When Ba2MgO3 (barium magnesium oxide) in P-3m1, #164 is calculated with SG4 (remark: doubtful: the cell is unstable against strain in DFT), the elastic constant C11 is 89.20 GPa, the elastic constant C12 is 93.30 GPa, the elastic constant C13 is 60.63 GPa, the elastic constant C33 is 177.6 GPa and the elastic constant C44 is 45.55 GPa. We ran PBEsol+D3 on RbHgF in P4/nmm (remark: doubtful: it relaxed to a cell whose proportions differ from the given one's by over 8%) and found that its calculated smallest direct gap is 1.054 eV. When the Ti-Ni-Pd compound Ti4NiPd in P4/mmm, #123 is calculated with GGA-PBEsol, the elastic constant C33 is 185.1 GPa, the elastic constant C44 is 87.24 GPa, the Poisson's ratio (Hill average) is 0.319, the longitudinal speed of sound in a polycrystal is 6.008 km/s, the transverse speed of sound in a polycrystal is 3.096 km/s and the elastic Debye temperature is 420.1 K. When the Pd-Au-Ni-Sn compound PdAuNiSn2 in P3m1, #156 is calculated with BLYP, the density of states within about 0.2 eV of the Fermi level is 0.384 states/eV per atom. When Mn4Pt4BiSb3 (manganese platinum bismuth antimonide) in P-43m, #215 is calculated with GGA-PBEsol, the net moment is 1.34 μB/atom. When Bi2P2Te4IBr3 in Cm is calculated with HSE06+D3(BJ), the mean electron mass is 0.33 m_e. We ran SevenNet-0+D3(BJ) (machine-learned potential) on YSeCl in F-43m (remark: without LO-TO splitting) and found that its top optical phonon is 184 cm-1. We ran r²SCAN on the Ti-Hf compound Ti3Hf in Amm2, #38 and found that its energy of formation is 0.04 eV/atom. We ran PET-OMAD-S (machine-learned potential) on AlAsGa4P4 in I-4m2, #119 and found that its shear modulus (Hill average) is 43.44 GPa, its Young's modulus (Hill average) is 109.5 GPa, its elastic constant C11 is 143.0 GPa, its elastic constant C12 is 29.12 GPa, its elastic constant C13 is 56.55 GPa and its elastic constant C33 is 115.3 GPa. We ran HSE on TaPt8 in I4/mmm (+1.6% uniaxial strain along [100]) and found that its density of states within about 0.2 eV of the Fermi level is 0.634 states/eV per atom, its energy relative to the unstrained cell is 2.359 meV/atom and its uniaxial stress, positive in tension is 2.998 GPa. We ran GFN1-xTB (tight binding) on 3R-WS2 in R3m (at 1.5 GPa) and found that its volume is 16.5 Å³/atom. Measurements on WS2 (R3m) at ambient pressure find a volume of 17.74 Å³/atom (diffraction). When CaAuF5 (calcium gold fluoride) in P-1, #2 ((001)-plane biaxial strain: +1%) is calculated with r²SCAN (remark: without LO-TO splitting), the top optical phonon is 605 cm-1.